Simulation summary

| Compound | Symmetry | Case | Functional | Remark | Calculated band gap [eV] | experiment |
|---|---|---|---|---|---|---|
| LaAlCl$_{6}$ | Fm-3m, #225 | - | evGW@r2SCAN | - | 7.93 | - |
| Ba4SeTe3 | Pmmm | at 6 GPa | DFT-HSE06 | - | 2.04 | - |
| ilmenite CdSnO3 | R-3 | +1.5% uniaxial strain along [11-20] | DFT-HSE06 | - | 2.78 | unstrained CdSnO3 (ilmenite, R-3): band gap = 3.07 eV |
| NbRhNi$_{4}$ | F-43m, #216 | - | PBEsol+DMFT | - | 0.00 | - |
| MoSSe | Cm, #8 | (100) plane strained biaxially by +0.75% | OFR2 | - | 0.86 | MoSSe (P3m1): band gap = 1.96 eV (film, 1 layer, 13 K, scanning tunnelling spectroscopy) |
| CoNi$_{3}$Cu$_{2}$ | P3m1, #156 | - | DFT-PBEsol | - | 0.00 | - |
| ZrSn$_{2}$S$_{2}$Se$_{4}$ | C2/m, #12 | pressure: 2 GPa | r2SCAN+D3(BJ) | - | 0.40 | - |
| HgZn$_{4}$S$_{5}$ | I-4m2, #119 | - | DFT-r2SCAN | - | 1.69 | - |
| HfZrTiS6 | Cm, No. 8 | - | TASK | - | 1.04 | - |
| ZnSF | C2, #5 | - | HISS | - | 4.10 | - |
| NaBTiO4 | I-4 | - | HISS | - | 6.89 | - |
| PbSi3Ge8 | P1 | - | AM05 | - | 0.18 | - |
| AuAlSe$_{2}$ | Pccm, #49 | - | DFT (LDA) | - | 1.41 | - |
| InAlBAs3 | Cm, No. 8 | - | evGW0@r2SCAN | - | 1.07 | - |
| Hf$_{4}$Te$_{3}$Se | C2, #5 | - | N12-SX | - | 0.00 | - |
| Ba$_{2}$TaSnO$_{6}$ | P4/mmm, #123 | under uniaxial strain of -1.5% in the [110] direction | TM | - | 0.00 | - |
| A15 V$_{3}$Au | - | ε$_{biax}$ = +2.4% in the (001) plane, all other strains zero | PBEsol+SOC | - | 0.00 | unstrained V3Au (A15, Pm-3n): band gap = 0 eV (a metal, no gap) |
| MgTi$_{2}$Rh | P4mm, #99 | pressure: 6 GPa | DFT-HSE06 | - | 0.00 | - |
| Ru$_{2}$IrZn$_{6}$Pd$_{3}$ | Cmmm, #65 | - | DFT-HSE06 | - | 0.00 | - |
| Sc$_{2}$YAl$_{2}$N$_{5}$ | R3m, #160 | (0001) plane strained biaxially by +1.5% | DFT-HSE06 | - | 1.22 | - |
| ZrAuCu4 | F-43m | -0.8% biaxial strain in the (111) plane | DFT-HSE06 | - | 0.00 | - |
| NbOsBi | F-43m, #216 | - | MS2 | - | 0.47 | - |
| Cu$_{2}$InGaO$_{4}$ | C2/m, #12 | - | DFT-HSE06 | - | 1.89 | - |
| BaSrPd$_{2}$Ga$_{2}$ | P-3m1, #164 | - | DFT (LDA) | doubtful: it relaxed to a cell whose proportions differ from the given one's by over 8% | 0.00 | - |